DFT results

We ran r2SCAN meta-GGA on the (0 0 1) surface of KAg₂VS₄ (I4̄2m) and found that its specific surface energy is 0.24 J/m².
When the (0 0 1) surface of TlHo₂(AsO₄)₃ (I4₁/a) is calculated with band alignment in G0W0 (on r2SCAN's bands) (remark: 4f levels left out), the IP (G0W0) is 9.43 eV and the EA (G0W0, most stable surface) is 5.38 eV.
We ran the study of adsorption in HSE06+D4 (starting from r2SCAN's structures) on the (1 0 0) surface of IrPd₁₁Au₄Sn₁₂Sb₄ (Cm) (remark: on one of two sides that nearly tie) and found that its HSE06+D4 adsorption energy of sulfur is -0.62 eV and its E_ads(H) − E_ads(S) (HSE06+D4) is 0.14 eV.
When MgAs₄ (P4₁2₁2) is calculated with HSE06 hybrid DFT, the calculated minimum direct band gap is 1.48 eV.
When YZr₃ON₃ (Pm3̄m) is calculated with r2SCAN meta-GGA, the enthalpy of formation is -2.05 eV atom⁻¹.
We ran r2SCAN+U+rVV10 on the (001) surface of Fe2Cr4O15 (P1) (remark: perhaps lowered by a distortion) and found that its specific surface energy is 0.37 J/m².
When the (100) surface of B5AsP4 (C2221) is calculated with r2SCAN+rVV10 (remark: may be polar), the specific surface energy is 2.58 J/m².
When the (100) surface of NaBaSnTaO6 (P4/nmm) is calculated with r2SCAN meta-GGA, the specific surface energy is 1.48 J/m².
When the (1 1 0) surface of PdBi₂ (Pnnm) is calculated with r2SCAN meta-GGA, the specific surface energy is 0.55 J/m².
We ran r2SCAN+U on KLi₈CuCo₅Si₅O₂₀ (Pc) and found that its mean atomic volume is 11.0 Å³/atom.
When Hf2Zr4Pb2SnC4 (P-6m2) is calculated with DFT (PBEsol), the shear modulus of elasticity is 82 GPa and the Young's modulus E is 201 GPa.
We ran r2SCAN meta-GGA on Ti4Ag2SiC2 (P63/mmc) and found that its shear modulus of elasticity is 83 GPa and its Young's modulus E is 208 GPa.
We ran HSE06 hybrid DFT on In4GaAl3P8 (P1) and found that its calculated band gap is 2.36 eV.
We ran r2SCAN meta-GGA on the (0 0 1) surface of Ba₂Sc₈Mg₃Ir₅ (I4/mmm) and found that its work function Φ is 2.19 eV.
We ran r2SCAN meta-GGA on Mo3N2 (P63/mmc) and found that its enthalpy of formation is -0.43 eV atom⁻¹.
We ran HSE06 hybrid DFT on GeSi₃HBr (P2₁/m) and found that its enthalpy of formation is -0.16 eV atom⁻¹.
When the (0001) surface of Pb₆Sc₇Hf₈N₁₂ (P3̄1m) is calculated with r2SCAN meta-GGA, the specific surface energy is 0.09 J/m².
When the neutral V_N defect in Zr₂Re₇N₁₄ (C222₁) (μ_N at the N-rich limit) is calculated with r2SCAN meta-GGA, the formation energy E_f is 0.62 eV.
We ran HSE06 hybrid DFT on Lu2Si4CN6 (P21/c) and found that its calculated minimum direct band gap is 4.64 eV.
When Co₄Ni₄IrCu₃ (P3̄m1) is calculated with r2SCAN meta-GGA (remark: the magnetic order is undecided), the max. atomic moment is 1.97 μB, the volume magnetization μ0M is 0.93 T, the absolute spin polarisation at the Fermi level is 61 % and the magnetic energy difference ΔE = E_other − EFM (lowest-energy other order) is 2 meV per magnetic atom.
We ran r2SCAN meta-GGA on Sr₅Ga₆O₁₄ (P2₁/c) and found that its enthalpy of formation is -2.56 eV atom⁻¹.
When BaLaAgTe₃ (Cmcm) is calculated with r2SCAN+rVV10, the mean atomic volume is 34.1 Å³/atom.
We ran r2SCAN meta-GGA on SrNb₂O₃ (I4/mmm) and found that its mean atomic volume is 14.6 Å³/atom.
We ran the Hubbard-I limit (on PBEsol, with multiplets scaled to measurement) on La₃SmNi₄ (P3m1) and found that its f-ion valence in the Hubbard-I approximation is 3 and its energy to transfer an electron from the valence band to the f shell (Hubbard-I) is 0.8 eV.